Crystal	Symmetry	Case	Theory	Remark	Result	observed
RbKS	F-43m	-	PBEsol	-	theoretical minimum vertical band gap 2.475 eV	-
Zr$_{2}$MoAu	P4/mmm, no. 123	shear strain of +0.75% between the [100] and [001] directions	WC	-	electronic density of states near the Fermi level (within about 0.2 eV) 0.795 states/eV per atom; avg. Fermi velocity v$_{F}$ 3.950 10⁵ m/s; strain energy per atom 0.117 meV atom⁻¹; shear stress 0.297 GPa	-
3R-MoS2	R3m	at 2 GPa	PBEsol+DMFT	-	largest long-lived d-shell local moment in the paramagnetic state 0.000 Bohr magnetons; maximum instantaneous local moment of a d shell 1.725 Bohr magnetons	-
ordered Mg$_{0.5}$Cd$_{0.5}$Se	P4/mmm, no. 123	-	vdW-DF3-opt2	-	electronic density of states near the Fermi level (within about 0.2 eV) 0.162 states/eV per atom; avg. Fermi velocity v$_{F}$ 3.256 10⁵ m/s	-
MgFeNi2C	P4/mmm	-1.5% uniaxial strain along [100]	MS-PBEl	-	electronic density of states near the Fermi level (within about 0.2 eV) 0.630 states/eV per atom; spin polarization around the Fermi energy 42.01 %; highest spin moment of any atom 1.824 Bohr magnetons	-
Cu$_{2}$Al$_{2}$S$_{3}$Te	C2, no. 5	(100) plane strained biaxially by +0.75%	r2SCAN	without LO-TO splitting	highest-frequency Γ mode without LO–TO splitting 423 cm⁻¹	-
Cs$_{3}$HF$_{2}$	P-3m1, no. 164	-	TPSSh	-	theoretical minimum vertical band gap 4.674 eV	-
Y2InC	R-3m	-	AM05	doubtful: it includes the strain energy of another functional's geometry	E$_{form}$ -0.41 eV/atom	-
MgCdGe4	P2/m	-	HSE06	-	theoretical bandgap 0.00 eV	-
AgPdP	F-43m, no. 216	-	r2SCAN	-	density ρ 8.102 g cm⁻³; average distance from each atom to its closest neighbor 2.537 Å; a-axis lattice constant 5.858 Å; ⟨d$_{NN}$⟩ (Ag site, 4-fold coordination) 2.537 Å	-
MgCdSc$_{8}$Zr$_{2}$	I4/mmm, no. 139	(110) plane strained biaxially by +0.8%	PET-OMat-S (machine-learned potential)	-	mean atomic volume 23.9 Å³/atom	-
ordered AlP$_{0.75}$As$_{0.25}$	P-4m2, no. 115	+1.6% [100] uniaxial strain	MN12-SX	-	theoretical bandgap 2.15 eV	-
Li3TaSe2Te2	Cmm2	-	PBEsol	-	E$_{form}$ -0.79 eV/atom	-
K$_{2}$Na$_{2}$OSe	P4mm, no. 99	(100) plane strained biaxially by +0.8%	r2SCAN	-	theoretical bandgap 2.29 eV	-
PtRh4Au4	I4/mmm	-	HSE06	doubtful	mean atomic volume 15.7 Å³/atom	-
CsKAgF5	Pmmm	-	r2SCAN	-	density ρ 3.874 g cm⁻³; average distance from each atom to its closest neighbor 2.280 Å; a-axis lattice constant 4.362 Å; b-axis length 5.754 Å; unit cell dimension c 6.401 Å; average distance d$_{avg}$ from Cs to the 10 nearest atoms 3.178 Å	-
ZrPdNiAl	F-43m, no. 216	-	SevenNet-0 (machine-learned potential)	-	elastic modulus C$_{11}$ 150.1 GPa; elastic modulus C$_{12}$ 150.4 GPa; elastic modulus C$_{44}$ 2.98 GPa	-
AlB2-type CrB$_{2}$	-	(11-20) plane strained biaxially by +1.5%	r2SCAN	-	a-axis lattice constant 3.011 Å; unit cell dimension c 3.102 Å; density ρ 5.072 g cm⁻³; average distance from each atom to its closest neighbor 1.921 Å; shortest Cr–X distance (X in the first shell) 2.316 Å; maximum first-shell bond length around chromium 2.338 Å	unstrained CrB2 (P6/mmm): a = 2.974, c = 3.071 Å (ceramic, 298 K, X-ray powder diffraction), density = 5.15 g/cm³
Nb$_{4}$Co$_{3}$Ir	I4/mmm, no. 139	-	r2SCAN+SOC	-	electronic density of states near the Fermi level (within about 0.2 eV) 0.952 states/eV per atom	-
K$_{3}$Ag$_{3}$As$_{2}$	R-3m, no. 166	-	PBEsol	-	mean atomic volume 26.8 Å³/atom	volume = 27.64 Å³/atom (diffraction)
MgZrRuAu	P4mm, no. 99	-	PET-OMat-S (machine-learned potential)	-	frequency of the lowest Γ-point optical mode (negative values denote imaginary frequencies) 99.19 cm⁻¹	-
BeCd3Se2Te2	Cmm2	-	PET-OMAD-S (machine-learned potential)	-	bulk modulus K 49 GPa	-
GaAl$_{4}$BP$_{6}$	Cm, no. 8	-	PET-MAD-S 1.6 (machine-learned potential)	-	polycrystalline shear modulus in the Voigt-Reuss-Hill approximation 55.20 GPa; Young's modulus E in the Hill approximation 137.3 GPa; Poisson's ratio from the Hill-averaged bulk and shear moduli 0.244; empirical Vickers hardness estimate 8.334 GPa; longitudinal wave speed c$_{L}$ in a polycrystal 7.725 km s⁻¹; transverse wave speed c$_{T}$ in a polycrystalline solid 4.498 km s⁻¹	-
HgSnBiP	I212121	on the lattice of HgSnBiAs	r2SCAN	-	average distance from each atom to its closest neighbor 2.714 Å; ⟨d$_{NN}$⟩ (P site, 4-fold coordination) 2.644 Å	-
C2ClNO	P-1	at 3 GPa	r2SCAN+D3(BJ)	-	mean atomic volume 14.2 Å³/atom	-
In$_{3}$VNi$_{2}$Se$_{6}$	P-62m, no. 189	-	HSE06	-	electronic density of states near the Fermi level (within about 0.4 eV) 0.523 states/eV per atom; maximum phonon frequency at Γ (simulation cell) 319.4 cm⁻¹	-
Sc$_{3}$Si	P6$_{3}$/mmc, no. 194	-	r2SCAN+rVV10	-	electronic density of states near the Fermi level (within about 0.2 eV) 1.375 states/eV per atom	-
ordered In$_{0.5}$Al$_{1.5}$O$_{3}$	R-3, no. 148	-	r2SCAN	-	frequency of the lowest Γ-point optical mode (negative values denote imaginary frequencies) 131.9 cm⁻¹; Tr(κ$_{L}$)/3 at room temperature 11.33 W/(m K); phonon thermal conductivity perpendicular to the c-axis at room temperature 12.77 W/(m K); directionally averaged lattice thermal conductivity at room temperature without isotope scattering 11.34 W/(m K)	-
TiMnRhGe	F-43m, no. 216	-	LDA	-	frequency of the lowest Γ-point optical mode (negative values denote imaginary frequencies) 221.3 cm⁻¹	-
rock-salt MgSe	-	-	r2SCAN	without LO-TO splitting	highest-frequency Γ mode without LO–TO splitting 183 cm⁻¹	-
AgTl$_{3}$P$_{2}$Se$_{2}$	P-4m2, no. 115	-	SOGGA11-X	doubtful: the run may have ended in a false, metastable or unconverged electronic or spin state	theoretical minimum vertical band gap 0.940 eV	-
Cu$_{2}$Al$_{2}$S$_{3}$O	Pm, no. 6	-	PBEsol	-	E$_{form}$ -0.99 eV/atom	-